Computed values

compound, symmetry, theory, remark, result, observed
tetragonal HfZnCu2S4, I-42m, DFT (r2SCAN), -, electron effective mass 0.92 m_e, -
hexagonal SnNb4B2S, P-6m2, DFT (r2SCAN), "metallic, and in good metals electrons carry most of the heat", electronic thermal conductivity by Wiedemann Franz at 300 K 31 W/(m K); bulk over shear modulus 1.65; longitudinal sound speed 6.49 km/s; transverse sound speed 3.76 km/s; mean sound speed 4.17 km/s; Debye temperature 500 K; minimum lattice thermal conductivity 1.3 W/(m K), -
MgCuP, P4/nmm, DFT (r2SCAN), -, nearest neighbours (Cu–P) 2.44 Å; nearest neighbours (Mg–P) 2.58 Å, -
triclinic MoEuO4Cl, P-1, DFT (r2SCAN), -, electron effective mass 21.00 m_e, -
orthorhombic Sc3CSb, Cmmm, DFT (r2SCAN), -, mean Bader charge (Sc) 1.43 e; mean Bader charge (C) -2.37 e; mean Bader charge (Sb) -1.92 e, -
Cs2Pd(SO4)2, P-1, DFT (r2SCAN), -, formation energy -1.63 eV/atom, -
Ca8Mn3N8, C2/m, DFT (r2SCAN), "metallic, and in good metals electrons carry most of the heat", bulk over shear modulus 1.71; longitudinal sound speed 6.59 km/s; transverse sound speed 3.78 km/s; mean sound speed 4.19 km/s; Debye temperature 495 K; minimum lattice thermal conductivity 1.2 W/(m K), -
tetragonal SnGaS2, I4/mcm, DFT (r2SCAN), -, width of hyperbolic range 1.06 eV; mean interband ε2 from 800 to 2500 nm 5.3, -
orthorhombic Sn3AuBa2, Fmmm, DFT (r2SCAN), -, states at the Fermi level 0.22 per eV per atom, -
tetragonal PbRb, I41/acd, DFT (r2SCAN), -, volume 44.2 Å³/atom, "volume 42.93 Å³/atom (295 K, diffraction)"
tetragonal NpK3F8, I4/mmm, r²SCAN+U, -, magnetisation 0.11 T, -
rhombohedral AcMo3B4O12, R32, r²SCAN+U, -, mean Bader basin volume (Ac) 21.1 Å³; mean Bader basin volume (Mo) 12.7 Å³; mean Bader basin volume (B) 1.5 Å³; mean Bader basin volume (O) 13.7 Å³, -